* Ni₂Cd₄O₇ [Cmce]: DFT-r2SCAN net magnetization 0.15 μ_B/atom
* CuZr [Pm-3m]: r2SCAN+rVV10 net magnetization 0.00 μ_B/atom
* Nb₃VS₄Se₄ [P3̄m1], +2% (0001) biaxial strain, out-of-plane dimension fixed: PBE+D3(BJ) net magnetization 0.07 μ_B/atom
* Co₂Mn₆CN [P4/mmm], cell parameters taken from Mn₆Hg₂CN: revPBE net magnetization 2.27 μ_B/atom
* SnFe₃Ge [R3m]: optB86b-vdW net magnetization 1.16 μ_B/atom
* K4V5O12 [P-3m1]: DFT-r2SCAN net magnetization 0.24 μ_B/atom
* MnFeCo2 [Cmm2]: DFT-PBE net magnetization 1.92 μ_B/atom
* V2MnCo [P4/mmm]: DFT-r2SCAN (remark: doubtful) net magnetization 0.47 μ_B/atom
* PtCr₂Se₂Te₄ [P3m1]: DFT-PBE net magnetization 0.57 μ_B/atom
* Mn3O4 [I41/amd]: HSEsol (remark: not the ground state) net magnetization 1.86 μ_B/atom; vs experiment: saturation moment per atom = 0.2643 μB (spinel, single crystal, magnetometry)
* spinel Cr₂CuSe₄: WC net magnetization 0.74 μ_B/atom; vs experiment: saturation moment per atom = 0.706 μB (normal spinel)
* MoMnN₂ [P6̄m2], at a pressure of 6 GPa: DFT-PBEsol net magnetization 0.00 μ_B/atom
* CuFCl [F-43m]: DFT-HSE06 net magnetization 0.33 μ_B/atom
* Cd₂Ni₃Co₃N₂ [P4̄m2]: DFT-r2SCAN net magnetization 0.49 μ_B/atom
* InNiCo [P3m1], (0001) plane strained biaxially by +1%: DFT-PBEsol net magnetization 0.38 μ_B/atom
* Heusler Ni₂MnGe, uniaxial strain ε = +1.5% along [001]: DFT-PBEsol net magnetization 0.96 μ_B/atom